DFT results

| crystal | space group | functional | result | measured |
|---|---|---|---|---|
| La2 Sb3 Sr2 | I213, No. 199 | PBEsol, quasi-harmonic to first order | mean linear thermal expansion at 300 K by PBEsol 13.4 10⁻⁶/K; mean linear thermal expansion from 300 to 1000 K by PBEsol 13.8 10⁻⁶/K; mean Grüneisen parameter at 300 K by PBEsol 1.48; thermal pressure coefficient at 300 K by PBEsol 1.87 MPa/K | - |
| P1 Si1 Tc1 | Cm, No. 8 | PBEsol, quasi-harmonic to first order | mean linear thermal expansion at 300 K by PBEsol 6.2 10⁻⁶/K; mean linear thermal expansion from 300 to 1000 K by PBEsol 7.0 10⁻⁶/K; mean Grüneisen parameter at 300 K by PBEsol 1.44 | - |
| B6 Mn2 Th1 | Immm, No. 71 | PBEsol, quasi-harmonic to first order | mean linear thermal expansion at 300 K by PBEsol 5.1 10⁻⁶/K; mean linear thermal expansion from 300 to 1000 K by PBEsol 6.9 10⁻⁶/K; mean Grüneisen parameter at 300 K by PBEsol 1.28; thermal pressure coefficient at 300 K by PBEsol 3.79 MPa/K | - |
| HfZr2 | P6/mmm | PBEsol, quasi-harmonic to first order | mean linear thermal expansion at 300 K by PBEsol 7.3 10⁻⁶/K; mean linear thermal expansion from 300 to 1000 K by PBEsol 7.6 10⁻⁶/K; mean Grüneisen parameter at 300 K by PBEsol 1.24 | - |
| Bi2 Na1 Tl1 | P4/mmm, No. 123 | PBEsol, quasi-harmonic to first order | mean linear thermal expansion at 300 K by PBEsol 30.6 10⁻⁶/K; mean Grüneisen parameter at 300 K by PBEsol 2.41 | - |
| Al1 Ga1 Li4 Mg2 | P-4m2, No. 115 | PBEsol, quasi-harmonic to first order | mean linear thermal expansion at 300 K by PBEsol 27.1 10⁻⁶/K; mean Grüneisen parameter at 300 K by PBEsol 1.31 | - |
| α-Ti3SiC2 | - | PBEsol, quasi-harmonic to first order | mean linear thermal expansion at 300 K by PBEsol 6.8 10⁻⁶/K; mean linear thermal expansion from 300 to 1000 K by PBEsol 8.2 10⁻⁶/K; mean Grüneisen parameter at 300 K by PBEsol 1.50; thermal pressure coefficient at 300 K by PBEsol 3.93 MPa/K | linear thermal expansion coefficient = 9.3 10⁻⁶/K |
| Fe2P-type Ni2P | - | PBEsol, quasi-harmonic to first order | mean linear thermal expansion at 300 K by PBEsol 13.8 10⁻⁶/K; mean linear thermal expansion from 300 to 1000 K by PBEsol 14.9 10⁻⁶/K; mean Grüneisen parameter at 300 K by PBEsol 2.52; thermal pressure coefficient at 300 K by PBEsol 8.77 MPa/K | linear thermal expansion coefficient = 15.05 10⁻⁶/K (300 to 1073 K) |
| Al2 Ni1 Sc1 | Cmcm, No. 63 | PBEsol, quasi-harmonic to first order | mean linear thermal expansion at 300 K by PBEsol 10.6 10⁻⁶/K; mean linear thermal expansion from 300 to 1000 K by PBEsol 11.5 10⁻⁶/K; mean Grüneisen parameter at 300 K by PBEsol 1.46 | - |
| Ba1 O4 Se1 | I41/a, No. 88 | PBEsol, quasi-harmonic to first order | mean linear thermal expansion at 300 K by PBEsol 13.4 10⁻⁶/K; mean linear thermal expansion from 300 to 1000 K by PBEsol 14.4 10⁻⁶/K; mean Grüneisen parameter at 300 K by PBEsol 1.25; thermal pressure coefficient at 300 K by PBEsol 2.55 MPa/K | - |
| Li2 Tl5 Tm1 | P4/mmm, No. 123 | PBEsol, quasi-harmonic to first order | mean linear thermal expansion at 300 K by PBEsol 29.1 10⁻⁶/K; mean Grüneisen parameter at 300 K by PBEsol 2.00 | - |
| CaTaN2 | R-3m | PBEsol, quasi-harmonic to first order | mean linear thermal expansion at 300 K by PBEsol 8.7 10⁻⁶/K; mean linear thermal expansion from 300 to 1000 K by PBEsol 10.1 10⁻⁶/K; mean Grüneisen parameter at 300 K by PBEsol 1.94 | - |
| As1 Bi2 Lu3 Pd3 | P-62m, No. 189 | PBEsol, quasi-harmonic to first order | mean linear thermal expansion at 300 K by PBEsol 18.1 10⁻⁶/K; mean Grüneisen parameter at 300 K by PBEsol 2.70; thermal pressure coefficient at 300 K by PBEsol 5.32 MPa/K | - |
| Tl1 Yb2 | Pnma, No. 62 | PBEsol, quasi-harmonic to first order | mean linear thermal expansion at 300 K by PBEsol 18.4 10⁻⁶/K; mean Grüneisen parameter at 300 K by PBEsol 1.27; thermal pressure coefficient at 300 K by PBEsol 1.93 MPa/K | - |
| Zr5Ge3C | P63/mcm | PBEsol, quasi-harmonic to first order | mean linear thermal expansion at 300 K by PBEsol 7.6 10⁻⁶/K; mean linear thermal expansion from 300 to 1000 K by PBEsol 8.1 10⁻⁶/K; mean Grüneisen parameter at 300 K by PBEsol 1.49; thermal pressure coefficient at 300 K by PBEsol 3.27 MPa/K | - |
| cubic Laves phase NbBe2 | - | PBEsol, quasi-harmonic to first order | mean linear thermal expansion at 300 K by PBEsol 7.3 10⁻⁶/K; mean linear thermal expansion from 300 to 1000 K by PBEsol 8.8 10⁻⁶/K; mean Grüneisen parameter at 300 K by PBEsol 1.20 | - |
| Nb2SnC MAX phase | P63/mmc | PBEsol, quasi-harmonic to first order | mean linear thermal expansion at 300 K by PBEsol 6.9 10⁻⁶/K; mean linear thermal expansion from 300 to 1000 K by PBEsol 7.6 10⁻⁶/K; mean Grüneisen parameter at 300 K by PBEsol 1.60 | linear thermal expansion coefficient = 7.8 10⁻⁶/K (211 MAX phase, polycrystal, dilatometry) |
| In1 Pb2 Yb2 | Cmmm, No. 65 | PBEsol, quasi-harmonic to first order | mean linear thermal expansion at 300 K by PBEsol 21.8 10⁻⁶/K; mean Grüneisen parameter at 300 K by PBEsol 1.88; thermal pressure coefficient at 300 K by PBEsol 2.96 MPa/K | - |
| LuNi2In | Fm-3m | PBEsol, quasi-harmonic to first order | mean linear thermal expansion at 300 K by PBEsol 14.2 10⁻⁶/K; mean linear thermal expansion from 300 to 1000 K by PBEsol 14.7 10⁻⁶/K; mean Grüneisen parameter at 300 K by PBEsol 2.05; thermal pressure coefficient at 300 K by PBEsol 5.27 MPa/K | - |
| La3 Th1 | Pm-3m, No. 221 | PBEsol, quasi-harmonic to first order | mean linear thermal expansion at 300 K by PBEsol 8.9 10⁻⁶/K; mean linear thermal expansion from 300 to 1000 K by PBEsol 9.7 10⁻⁶/K; mean Grüneisen parameter at 300 K by PBEsol 0.68; thermal pressure coefficient at 300 K by PBEsol 0.90 MPa/K | - |
| Ba1 Cu2 O5 Sm1 | P4/mmm, No. 123 | PBEsol, quasi-harmonic to first order | mean linear thermal expansion at 300 K by PBEsol 12.6 10⁻⁶/K; mean linear thermal expansion from 300 to 1000 K by PBEsol 14.2 10⁻⁶/K; mean Grüneisen parameter at 300 K by PBEsol 1.74; thermal pressure coefficient at 300 K by PBEsol 5.03 MPa/K | - |
| B4 Fe3 Mn2 | Immm, No. 71 | PBEsol, quasi-harmonic to first order | mean linear thermal expansion at 300 K by PBEsol 6.2 10⁻⁶/K; mean linear thermal expansion from 300 to 1000 K by PBEsol 7.8 10⁻⁶/K; mean Grüneisen parameter at 300 K by PBEsol 1.23; thermal pressure coefficient at 300 K by PBEsol 4.45 MPa/K | - |
| LuNi2Pb | Fm-3m | PBEsol, quasi-harmonic to first order | mean linear thermal expansion at 300 K by PBEsol 17.9 10⁻⁶/K; mean Grüneisen parameter at 300 K by PBEsol 2.55; thermal pressure coefficient at 300 K by PBEsol 6.38 MPa/K | - |
| FeB-type ThSi | - | PBEsol, quasi-harmonic to first order | mean linear thermal expansion at 300 K by PBEsol 7.9 10⁻⁶/K; mean linear thermal expansion from 300 to 1000 K by PBEsol 8.3 10⁻⁶/K; mean Grüneisen parameter at 300 K by PBEsol 1.42 | - |
| Ag1 Ca1 Sn1 | Pnma, No. 62 | PBEsol, quasi-harmonic to first order | mean linear thermal expansion at 300 K by PBEsol 17.1 10⁻⁶/K; mean linear thermal expansion from 300 to 1000 K by PBEsol 17.7 10⁻⁶/K; mean Grüneisen parameter at 300 K by PBEsol 1.67; thermal pressure coefficient at 300 K by PBEsol 2.84 MPa/K | - |
| Al1 Dy2 Si2 | Immm, No. 71 | PBEsol, quasi-harmonic to first order | mean linear thermal expansion at 300 K by PBEsol 10.4 10⁻⁶/K; mean linear thermal expansion from 300 to 1000 K by PBEsol 11.2 10⁻⁶/K; mean Grüneisen parameter at 300 K by PBEsol 1.51 | - |
| Ge1 La1 Pd1 | Imm2, No. 44 | PBEsol, quasi-harmonic to first order | mean linear thermal expansion at 300 K by PBEsol 15.8 10⁻⁶/K; mean linear thermal expansion from 300 to 1000 K by PBEsol 15.9 10⁻⁶/K; mean Grüneisen parameter at 300 K by PBEsol 2.12; thermal pressure coefficient at 300 K by PBEsol 4.10 MPa/K | - |
| As2 Be1 Si2 | I-4m2, No. 119 | PBEsol, quasi-harmonic to first order | mean linear thermal expansion at 300 K by PBEsol 3.9 10⁻⁶/K; mean linear thermal expansion from 300 to 1000 K by PBEsol 5.2 10⁻⁶/K; mean Grüneisen parameter at 300 K by PBEsol 0.56 | - |
| Cu1 K2 P1 | Cmcm, No. 63 | PBEsol, quasi-harmonic to first order | mean linear thermal expansion at 300 K by PBEsol 29.8 10⁻⁶/K; mean Grüneisen parameter at 300 K by PBEsol 1.41; thermal pressure coefficient at 300 K by PBEsol 2.17 MPa/K | - |
| O1 P2 S6 Ti1 | Fdd2, No. 43 | PBEsol, quasi-harmonic to first order | mean linear thermal expansion at 300 K by PBEsol 27.4 10⁻⁶/K; mean Grüneisen parameter at 300 K by PBEsol 0.31; thermal pressure coefficient at 300 K by PBEsol 0.35 MPa/K | - |
| Cu1 Zn1 | Pnma, No. 62 | PBEsol, quasi-harmonic to first order | mean linear thermal expansion at 300 K by PBEsol 17.5 10⁻⁶/K; mean linear thermal expansion from 300 to 1000 K by PBEsol 18.2 10⁻⁶/K; mean Grüneisen parameter at 300 K by PBEsol 2.15 | - |
| B1 S1 Zr2 | P63/mmc, No. 194 | PBEsol, quasi-harmonic to first order | mean linear thermal expansion at 300 K by PBEsol 6.8 10⁻⁶/K; mean linear thermal expansion from 300 to 1000 K by PBEsol 7.6 10⁻⁶/K; mean Grüneisen parameter at 300 K by PBEsol 1.41 | linear thermal expansion coefficient = 7.64 10⁻⁶/K (polycrystal, 99.03% dense, 295 to 1473 K) |